DFT results

formula; symmetry; case; observed; theory; remark; result
MgTa2N4; Cmcm; S_N (next to 2 Mg and 2 Ta), on 1 of 24 sublattice sites; -; HSE06; -; "computed widest gap near the Fermi level 1.044 eV; computed gap between filled and empty levels 0.000 eV"
InGaAlN3; Cc; -; -; GW (G₀W₀@HSE06); -; "computed widest gap near the Fermi level 3.223 eV; computed gap between filled and empty levels 3.223 eV"
W2Se3Te; P1; Bi substituting for Se (site 5 of 6), 1 in 12; -; rVV10; -; "computed widest gap near the Fermi level 0.609 eV; computed gap between filled and empty levels 0.000 eV"
tetragonal SiS2; I-42d; W substituting for Si, 1 in 8; -; PBEsol; -; "computed widest gap near the Fermi level 1.640 eV; computed gap between filled and empty levels 0.205 eV"
MgBiO3; R-3; -; -; r²SCAN+D3(BJ)-ATM; -; "computed widest gap near the Fermi level 1.214 eV; computed gap between filled and empty levels 1.214 eV"
H2Cd2O3; -; neutral V_O (6-fold site) in a sheet, 28-atom simulation cell; -; r2SCAN; -; "computed widest gap near the Fermi level 0.667 eV; computed gap between filled and empty levels 0.667 eV"
pyrochlore-type lanthanum zirconate; -; Eu_La, on 1 of 8 sublattice sites; -; r2SCAN; -; "computed widest gap near the Fermi level 3.432 eV; computed gap between filled and empty levels 0.790 eV"
Cs2ThH2S4; P-1; Se substituting for S (next to 2 Th), 1 in 16; -; HSE06; doubtful: the cell isn't fully relaxed; "computed widest gap near the Fermi level 3.454 eV; computed gap between filled and empty levels 3.454 eV"
CuGaO2; Pna21; Zn substituting for Cu, 1 in 8; CuGaO2 (Pna21): optical gap 1.47 eV (at an unstated temperature, by diffuse reflectance, on a powder); HSE06; -; "computed widest gap near the Fermi level 0.491 eV; computed gap between filled and empty levels 0.000 eV"
ScInAl6N8; C2/m; neutral O_i, 32-atom simulation cell; -; PBEsol; -; "computed widest gap near the Fermi level 2.128 eV; computed gap between filled and empty levels 2.128 eV"
normal spinel magnesium aluminum oxide; -; Pd_Al, on 1 of 16 sublattice sites; -; HSE06; -; "computed widest gap near the Fermi level 2.465 eV; computed gap between filled and empty levels 2.465 eV; net spin moment of the cell 1 μB; largest spin moment on one atom 0.592 μB"
SrCaS2O8; P-3m1; F_O (1-fold site), on 1 of 24 sublattice sites; -; HSE06; doubtful; computed widest gap near the Fermi level 2.859 eV
ZrSn4S2Se8; P3m1; Te_Se (site 5 of 8), on 1 of 24 sublattice sites; -; HSE06+D3(BJ); -; "computed widest gap near the Fermi level 0.925 eV; computed gap between filled and empty levels 0.925 eV"
ceria (cerium(IV) oxide); -; Ge_O, Ge doping level: 6.25%; undoped CeO2 (Fm-3m): band gap 3.2 eV (approximate value); HSE06; -; "computed widest gap near the Fermi level 2.126 eV; computed gap between filled and empty levels 1.061 eV"
K2Cr2O7 (potassium dichromate(VI)); C2/c; -; -; r2SCAN; -; "computed widest gap near the Fermi level 3.027 eV; computed gap between filled and empty levels 3.027 eV"
Bi3InO6; R-3; As_O (4-fold site), on 1 of 24 sublattice sites; -; GW (G₀W₀@r²SCAN); doubtful; computed widest gap near the Fermi level 1.255 eV